Computed values

## CsLiCu₂Br₄ [I222], (001) surface, thickness t = 13.5 Å
HSE06 hybrid DFT results
ionization potential (IP): 6.38 eV

## TiNi₂ [P6₃/mmc]
HSE06 hybrid DFT results
computed bandgap energy: 0.00 eV

## CsRbH₂Br₃Cl [C2]
GGA-PBEsol results
me*: 0.37 m0

## Sc₃As₂ [Pnma]
r2SCAN meta-GGA results
unit-cell parameter a: 7.141 angstrom
length of lattice vector b: 3.878 angstrom
lattice parameter c: 14.77 angstrom
observed: a = 10.375, b = 3.806, c = 10.375 Å (diffraction, on the paper's own axes)

## CoNiInSb [Pmma], neutral interstitial B, calculated in a cell of 32 atoms
HSE03 results
mean density of states in a window of roughly ±0.4 eV centred on EF: 0.352 states/eV per atom
spin polarisation in the vicinity of the Fermi level: -0.64 %
highest spin moment of any atom: 1.669 μ_B

## InGaPSb [I2₁2₁2₁], As replacing P, substituted fraction x = 1/8
DFT-LDA results
remark: doubtful: it includes the strain energy of another functional's geometry
substitution energy: 0.06 eV

## GdCo₂B₂ [I4/mmm], (100) surface, thickness t = 8.8 Å
mBEEF results
remark: doubtful
net spin moment: 1.40 μB per atom

## D022 TiAl₃, vanadium replacing Al (site 2 of 2), substituted fraction x = 1/27
optPBE-vdW results
remark: doubtful: it includes the strain energy of another functional's geometry
substitution energy: 1.18 eV

## Ga2BP3 [P3m1], (11-20) surface, 7.3 Å film
WC results
remark: doubtful: it includes the strain energy of another functional's geometry
surface formation energy: 0.69 J m-2

## HfRhP [P31m], neutral P vacancy defect (next to 3 Hf and 6 Rh), pure-element reservoirs, 27-atom supercell
GGA-PBEsol results
formation energy: 2.01 eV

## Hf₂FeIr [Fm-3m]
r2SCAN meta-GGA results
unit-cell parameter a: 6.430 angstrom

## HfPt₄S₄Se₆ [Cm], isolated sheet, number of layers: 2
HISS+SOC results
computed lowest direct bandgap: 1.612 eV

## CuAgCdGeS2Se2 [C2]
HSE06 hybrid DFT results
D_calc: 5.177 g cm⁻³
mean distance to the closest neighbouring atom: 2.367 angstrom
mean interatomic distance between copper and its 4 nearest neighbouring atoms: 2.386 angstrom
mean interatomic distance between silver and its 4 nearest neighbouring atoms: 2.590 angstrom

## CrPO₄F [C2/c]
HSE06 hybrid DFT results
remark: doubtful
computed largest spacing between adjacent energy levels near the Fermi level: 1.308 eV

## TeO3 [R-3c]
HSE06 hybrid DFT results
computed lowest direct bandgap: 3.015 eV

## Ta₃Nb₅ [P4/mmm], (110) surface, thickness t = 6.9 Å
HSE06 hybrid DFT results
computed bandgap energy: 0.00 eV

## Y₂ZrRh₃ [P-3m1], (10-10) surface, thickness t = 8.2 Å
MS-B86bl results
mean density of states in a window of roughly ±0.2 eV centred on EF: 0.522 states/eV per atom

## Ge₃Si₁₃ [P1]
WC results
computed largest spacing between adjacent energy levels near the Fermi level: 0.344 eV
computed energy gap between occupied and unoccupied states: 0.344 eV

## Sn₂Ge₂SSe₇ [P3m1], neutral antisite S on the Se sublattice (site 4 of 7), calculated in a cell of 36 atoms
rev-vdW-DF2 results
mean density of states in a window of roughly ±0.4 eV centred on EF: 0.277 states/eV per atom

## Hf2TaNb3W2Si4 [Pm]
r2SCAN meta-GGA results
compression modulus: 208 GPa

## NbRh2Cu [P4/mmm], Pd substituting for Cu, 1 in 8
r2SCAN meta-GGA results
mean density of states in a window of roughly ±0.4 eV centred on EF: 0.289 states/eV per atom

## Sr2Cu4ZnSi3 [P-4m2], neutral Si vacancy (5-fold site), 30-atom cell
HSE06 hybrid DFT results
mean density of states in a window of roughly ±0.4 eV centred on EF: 0.328 states/eV per atom

## Ca2Rh3Al [R-3m], neutral Al-on-Ca antisite, 24-atom cell, from the pure elements
r2SCAN meta-GGA results
formation energy: 0.42 eV

## Rh2ZnPdBi8 [I4/mmm]
GGA-PBEsol results
Debye temperature from elastic constants: 171.8 K